Computed values

In4BP5 [R3m], in the unit cell of Ga4BP5
functional: r²SCAN+SOC
electronic density of states near the Fermi level (within about 0.2 eV): 0.021 states/eV per atom

Sr2Au6In [Fm-3m]
functional: SCAN
remark: doubtful
electronic density of states near the Fermi level (within about 0.2 eV): 0.219 states/eV per atom

LaBi [P4/mmm]
functional: HSE06
remark: doubtful
electronic density of states near the Fermi level (within about 0.2 eV): 0.462 states/eV per atom
average band velocity magnitude at E_F: 2.406 10⁵ m/s

Te [Pm-3m]
functional: r2SCAN
electronic density of states near the Fermi level (within about 0.2 eV): 0.539 states/eV per atom
average band velocity magnitude at E_F: 16.35 10⁵ m/s

B2 NiMn [Pm-3m]
functional: PBEsol+SOC
electronic density of states near the Fermi level (within about 0.2 eV): 0.766 states/eV per atom
maximum atom-resolved spin moment: 3.417 μB
maximum absolute local orbital moment: 0.047 μB

CoPd4Zn [P4/mmm]
functional: v2-sregTM
electronic density of states near the Fermi level (within about 0.2 eV): 0.662 states/eV per atom
spin polarisation near the Fermi level: -46.79 %
maximum atom-resolved spin moment: 2.078 μB

TiNiCu2 [P21/m], (001) biaxial strain, ε = +1%
functional: r2SCAN
electronic density of states near the Fermi level (within about 0.2 eV): 0.595 states/eV per atom
E_strained − E_unstrained: 2.101 meV/atom
⟨σ_∥⟩ (tension positive): 2.707 GPa

LuFeGe2 [Cmcm], (001) biaxial strain, ε = -4.5%
functional: r2SCAN
electronic density of states near the Fermi level (within about 0.2 eV): 0.782 states/eV per atom
E_strained − E_unstrained: 21.44 meV/atom
⟨σ_∥⟩ (tension positive): -5.115 GPa

ReVS2Se2 [P-6m2], in the unit cell of ZrVS2Se2
functional: r²SCAN+rVV10
electronic density of states near the Fermi level (within about 0.2 eV): 0.360 states/eV per atom
spin polarisation near the Fermi level: 69.33 %
maximum atom-resolved spin moment: 1.453 μB

BaSrRh2O6 [P3m1]
functional: r²SCAN-L
electronic density of states near the Fermi level (within about 0.2 eV): 0.609 states/eV per atom

Cr3Co4Sn2 [P-3m1]
functional: PBEsol
remark: not the ground state
electronic density of states near the Fermi level (within about 0.2 eV): 0.999 states/eV per atom
spin polarisation near the Fermi level: 32.36 %
maximum atom-resolved spin moment: 2.474 μB

CaCu5-type LaCo5
functional: PBEsol
electronic density of states near the Fermi level (within about 0.2 eV): 1.589 states/eV per atom
spin polarisation near the Fermi level: -79.04 %
maximum atom-resolved spin moment: 1.434 μB
experiment: ordered moment 1.6 μB (for Co, 293 K, time-of-flight neutron powder diffraction)

Fe2Pd3Ni3 [Pmmm], (001) biaxial strain, ε = -2%
functional: HSE06
electronic density of states near the Fermi level (within about 0.2 eV): 0.285 states/eV per atom
spin polarisation near the Fermi level: -29.24 %
maximum atom-resolved spin moment: 3.584 μB

Y2Ru3Cu [R-3m], (0001) biaxial strain, ε = +2.4%
functional: PBEsol
electronic density of states near the Fermi level (within about 0.2 eV): 1.130 states/eV per atom
E_strained − E_unstrained: 17.96 meV/atom
⟨σ_∥⟩ (tension positive): 6.738 GPa

ordered LuSe0.8S0.2 [I4/mmm]
functional: HSE06
electronic density of states near the Fermi level (within about 0.2 eV): 0.301 states/eV per atom

Ca2FePbO6 [I4/m], in the unit cell of Sr2FePbO6
functional: r²SCAN-L
electronic density of states near the Fermi level (within about 0.2 eV): 0.207 states/eV per atom
spin polarisation near the Fermi level: -15.30 %
maximum atom-resolved spin moment: 2.516 μB

VMo5Ge2 [P-4m2]
functional: PBEsol
electronic density of states near the Fermi level (within about 0.2 eV): 0.503 states/eV per atom

Hf4NiGaN2 [P-6m2]
functional: PBEsol
electronic density of states near the Fermi level (within about 0.2 eV): 0.598 states/eV per atom

VPtAl [P63/mmc], in the unit cell of MnPtAl
functional: vdW-DF-cx
electronic density of states near the Fermi level (within about 0.2 eV): 1.118 states/eV per atom
maximum atom-resolved spin moment: 0.001 μB

Pt3PdNi4 [P4mm]
functional: LDA
electronic density of states near the Fermi level (within about 0.2 eV): 1.667 states/eV per atom
spin polarisation near the Fermi level: -36.02 %
maximum atom-resolved spin moment: 0.715 μB
spin-orbit-induced magnetic anisotropy energy (positive for an easy axis): 0.439 meV/atom
magnetocrystalline anisotropy energy density (positive for an easy axis): 5.668 MJ/m³
orbital magnetic moment μ_L of the most magnetic species: 0.022 μB

HfIrCu [Cmcm]
functional: HISS
electronic density of states near the Fermi level (within about 0.2 eV): 0.452 states/eV per atom

Ru5RhPt2 [P3m1], uniaxial strain ∥ [11-20]: +1.5%
functional: r2SCAN
electronic density of states near the Fermi level (within about 0.2 eV): 1.006 states/eV per atom
E_strained − E_unstrained: 3.715 meV/atom
stress along the uniaxial loading direction (positive for tension): 5.700 GPa

PtTaF6 [C2/m], (100) biaxial strain, ε = -1.2%
functional: TASK
electronic density of states near the Fermi level (within about 0.2 eV): 0.499 states/eV per atom

NiAu8 [I4/mmm], under uniaxial strain of +2% in the [100] direction, other dimensions fixed
functional: r2SCAN
electronic density of states near the Fermi level (within about 0.2 eV): 0.375 states/eV per atom
E_strained − E_unstrained: 3.631 meV/atom
stress along the uniaxial loading direction (positive for tension): 3.318 GPa

CuIn2Bi [R3m]
functional: SCAN
electronic density of states near the Fermi level (within about 0.2 eV): 0.423 states/eV per atom
average band velocity magnitude at E_F: 9.278 10⁵ m/s

RhPdAs [P4/nmm]
functional: HSE06
electronic density of states near the Fermi level (within about 0.2 eV): 0.127 states/eV per atom

Pt4Al5Ge [Cmmm], on the lattice of Ru4Al5Ge
functional: rMS-RPBEl
electronic density of states near the Fermi level (within about 0.2 eV): 0.252 states/eV per atom

Nb2Co3Al [Cmmm]
functional: PBEsol
electronic density of states near the Fermi level (within about 0.2 eV): 1.033 states/eV per atom

CmO2 [Fm-3m], (111) biaxial strain, ε = -1%
functional: r2SCAN
remark: doubtful
electronic density of states near the Fermi level (within about 0.2 eV): 0.583 states/eV per atom
average band velocity magnitude at E_F: 2.013 10⁵ m/s
spin polarisation near the Fermi level: 100 %

ordered TiIn0.5Al0.5 [P4/mmm], (100) biaxial strain, ε = -0.8%
functional: r2SCAN
electronic density of states near the Fermi level (within about 0.2 eV): 0.748 states/eV per atom
average band velocity magnitude at E_F: 3.362 10⁵ m/s
E_strained − E_unstrained: 1.741 meV/atom
⟨σ_∥⟩ (tension positive): -1.979 GPa

Nb4Ga3 [P6/mmm], under uniaxial strain of +1% in the [1-100] direction, other dimensions fixed
functional: SG4
electronic density of states near the Fermi level (within about 0.2 eV): 0.845 states/eV per atom
E_strained − E_unstrained: 1.038 meV/atom
stress along the uniaxial loading direction (positive for tension): 2.654 GPa

Ta4Pd3Au [Pm], (100) biaxial strain, ε = -0.5%
functional: LDA
electronic density of states near the Fermi level (within about 0.2 eV): 0.728 states/eV per atom